Calculated properties

When ordered Ga1.5Al0.5BN3 (Cm) (at p = 2.5 GPa) is calculated with HSE06@PBE, the calculated band gap Eg is 4.18 eV.
We ran PBE on face-centered cubic La and found that its cell volume per atom is 36.8 Å^3/atom. When La (Fm-3m) is measured, the volume is 37.03 Å³/atom (diffraction).
We ran r2SCAN on TiNb3C2N2 (P3m1) (+0.5% biaxial strain in the (0001) plane) and found that its strain along the (0001) plane normal is -0.153 %.
When Sn5C4Ge (R3m) is calculated with r2SCAN, the N(E) within ~0.2 eV of EF is 0.176 states/eV per atom.
We ran HSE06@PBE on Sn3Pb3SeS2Te3 (Cm) and found that its calculated band gap Eg is 0.56 eV.
When AsTe (Fm-3m) ((111)-plane biaxial strain: -0.5%) is calculated with PBEsol, the cell volume per atom is 24.8 Å^3/atom.
When a two-dimensional crystal of GaSe is calculated with LDA, the CBM depth below vacuum is 3.91 eV.
We ran SCAN on Si2CGe (P-4m2) (+2% biaxial strain in the (001) plane, other dimensions held) and found that its N(E) within ~0.2 eV of EF is 0.124 states/eV per atom.
We ran revTPSS on NiCoFe2 (P4/mmm) and found that its N(E) within ~0.2 eV of EF is 1.119 states/eV per atom, its near-EF spin polarization is -73.11 % and its maximum atom-resolved spin moment is 2.744 μB.
When a two-dimensional crystal of ordered GeS0.5Se0.5 is calculated with r2SCAN, the CBM depth below vacuum is 3.20 eV.
When MnBa2As2O8 (C2/m) is calculated with PBE+U, the unit-cell parameter a is 12.57 Å, the b-axis lattice constant is 5.549 Å, the lattice constant c is 7.134 Å and the angle between the a and c axes of the conventional cell is 106.4 degrees.
We ran PBE+D3(BJ) on tetragonal BiOCl (P4/nmm) (at 8 GPa) and found that its volume change is -9.423 %.